Computed values

[r2SCAN+rVV10] MgPdIn (P4/mbm): enthalpy of formation = -0.51 eV/atom
[r2SCAN+rVV10] Rb2La(N3)Te2 (P-3m1): magnetic moment = 0.00 μB/atom
[PBE] BP (P6_3/mmc): enthalpy of formation = -0.05 eV/atom [experimental value: BP (F-43m): formation enthalpy = -0.598 eV per atom (give or take 0.024, from β-rhombohedral boron and white phosphorus, at 298 K, by fluorine combustion calorimetry)]
[r2SCAN+rVV10] NH4Br2 (P4/nmm): theoretical electronic band gap = 2.12 eV
[PBEsol] Ti3CuN (Cmcm): D_calc = 5.75 g/cm³, total density of states (TDOS) at EF = 0.79 per eV per atom
[HSE06] Ho4ScO5Br5 (P4/ncc) (remark: 4f levels left out): theoretical min. direct gap = 5.56 eV
[PBE] HoAsS (Pnma): mean atomic volume = 20.6 Å³/atom
[r²SCAN] NaHF(BF4) (Cc): maximum longitudinal piezoelectric constant e33 = 0.29 C/m², max. clamped-film piezoelectric constant e31,f = 0.31 C/m²